| formula | space group | system | measured | method | remark | result |
|---|---|---|---|---|---|---|
| SrAgAs | P4/nmm | - | - | AM05 | - | computed energy gap 0.00 eV |
| Be5Zn | F-43m | - | - | LDA | - | formation energy per atom 0.06 eV per atom |
| 15R-ZnS | - | (0001)-plane biaxial strain: +3% | unstrained ZnS (sphalerite, F-43m): band gap = 3.6 eV (at Γ) | HSE06 | doubtful: a label or description may not fit the structure that was computed | computed smallest valence-to-conduction band gap at the same k-point 3.162 eV |
| TiZr5N6 | P-3m1 | - | - | PBEsol | - | intrinsic resistivity at 300 K 15.4 μΩ·cm |
| Ga3Ni2Ru | P4/mmm | - | - | PBEsol | without LO-TO splitting | highest Γ-point phonon frequency 244 cm⁻¹ |
| Cd3FeSe4 | P-42m | - | - | HSE06 | doubtful: this method may have relaxed the cell to another structure than the given one | computed energy gap 1.67 eV |
| ordered Cu5Sn0.5Ge0.5 | C2/m | at p = 1.5 GPa | - | LDA (VWN) | - | density of states within about 0.4 eV of the Fermi energy 0.287 states/eV per atom |
| β-BeO | - | -1% [110] uniaxial strain | - | MS0 | - | strain-induced change in total energy 0.908 meV/atom; σ_uniaxial (tensile > 0) -3.672 GPa |
| In4SeS3 | Cm | -0.5% biaxial strain in the (100) plane | - | vdW-DF3-opt2 | - | computed energy gap 0.62 eV |
| antifluorite Mg2Si | - | -3.6% [001] uniaxial strain | unstrained Mg2Si (cubic, Fm-3m): density = 1.99 g/cm³ (298 K) | HSE06 | - | theoretical density 2.059 g/cm³; mean nearest-neighbour distance 2.720 Å; shortest Si nearest-neighbour distance 2.720 Å; distance from Si to its farthest first-shell neighbor 2.720 Å; strain averaged over the two transverse directions 0.626 % |
| SrPtCuZn | R3m | - | - | HSEsol | - | density of states within about 0.2 eV of the Fermi energy 0.346 states/eV per atom; mean Fermi speed 6.936 10⁵ m/s |
| rock-salt HfN | Fm-3m | - | resistivity = 33 μΩ cm (295 K, handbook value) | PBEsol | - | intrinsic resistivity at 300 K 11.0 μΩ·cm |